(C4H10O2N)Cl·H2O (P1): theory against experiment

### Volume
| source | value | notes |
|---|---|---|
| r2SCAN+rVV10 | 8.65 Å³/atom | calculated |
| expt. | 9.24 Å³/atom | 110 K, diffraction |